r2SCAN meta-GGA gives Zn2Sc3AlO8 (R-3m) an atomic volume of 11 Å^3/atom.
MACE-MPA-0 (machine-learned potential) predicts that Cu2 Ga2 Hf1 Zr1 (P-6m2) (uniaxially strained by +1% along [0001]) has an atomic volume of 16 Å^3/atom.
HSE12s gives Co1 Fe3 Hf4 (P4/mmm) (remark: doubtful) an atomic volume of 18 Å^3/atom.
EAM (force field) gives MoCo3 (Pmmn) (remark: doubtful: it relaxed to a cell whose proportions differ from the given one's by over 8%) an atomic volume of 12 Å^3/atom. Measurements on MoCo3 (P63/mmc) find a volume of 11.69 Å³/atom (diffraction).
DFT-LDA gives MoRu5 (Cmmm) an atomic volume of 13 Å^3/atom.
DFT (PBEsol) predicts that Ti6Fe2Co3Ir (I4mm) (-4.5% biaxial strain in the (110) plane) has an atomic volume of 13 Å^3/atom.
r2SCAN meta-GGA predicts that Se1 Sn1 Te1 Zn1 (Cc) (remark: doubtful: it relaxed to a cell whose proportions differ from the given one's by over 8%) has an atomic volume of 29 Å^3/atom.
PET-OMat-S (machine-learned potential) gives Ag2 Ba1 Cu1 In1 (I4mm) (uniaxially strained by +1.5% along [001]) an atomic volume of 25 Å^3/atom.
MACE-MPA-0+D3(BJ) (machine-learned potential) predicts that CsKInBi (R3m) (at 2 GPa) has an atomic volume of 38 Å^3/atom.
r2SCAN meta-GGA predicts that Ba2 F2 Mg1 Se2 (P-4m2) has an atomic volume of 25 Å^3/atom.
EAM (force field) gives Al3 Cu1 Ti2 (P63/mmc) (remark: doubtful: it relaxed to a cell whose proportions differ from the given one's by over 8%) an atomic volume of 16 Å^3/atom.
PET-MAD-S 1.6 (machine-learned potential) gives Cu5 F4 H1 (R-3m) an atomic volume of 10 Å^3/atom.
MACE-MPA-0 (machine-learned potential) predicts that Al4 Co5 Ru1 (P4/mmm) (external pressure of 5 GPa) has an atomic volume of 11 Å^3/atom.
HSE06 hybrid DFT gives YSiNO2 (Imma) an atomic volume of 9 Å^3/atom. As measured, YSiNO2 (Cmcm) has a volume of 12.95 Å³/atom (diffraction).
EAM (force field) predicts that Co1 Ni5 Pt6 (Immm) has an atomic volume of 13 Å^3/atom.
SevenNet-l3i5 (machine-learned potential) gives Ca1 O5 Pb2 (C2/c) an atomic volume of 16 Å^3/atom.
PET-OMat-S (machine-learned potential) gives Mg1 Pb4 S2 Se3 (R-3m) an atomic volume of 27 Å^3/atom.
rev-vdW-DF2 gives Sc3TeS2 (P-3m1) an atomic volume of 22 Å^3/atom.
LAK predicts that stannite Cu2ZnGeS4 (I-42m) has an atomic volume of 19 Å^3/atom.
r2SCAN meta-GGA gives Be1 Hg1 Se5 Zn3 (C2) (Imm2-ordered, unlike-pair fraction 20%) an atomic volume of 23 Å^3/atom.
r2SCAN meta-GGA gives Al2 Au2 Sr1 Zn2 (R-3m) an atomic volume of 21 Å^3/atom.
PET-MAD-S 1.6 (machine-learned potential) predicts that Cu4 Ge1 Hg2 S4 Se4 Si1 (P1) (under biaxial strain of -1.6% in the (010) plane) has an atomic volume of 21 Å^3/atom.
r2SCAN+D3(BJ) predicts that Nb1 Pt3 S3 Se5 (P3m1) (uniaxially strained by +1.5% along [0001]) has an atomic volume of 21 Å^3/atom.
rev-vdW-DF2 predicts that Bi1 S2 Sb3 Se2 Te2 (Pm) (uniaxially strained by -2.4% along [100]) has an atomic volume of 29 Å^3/atom.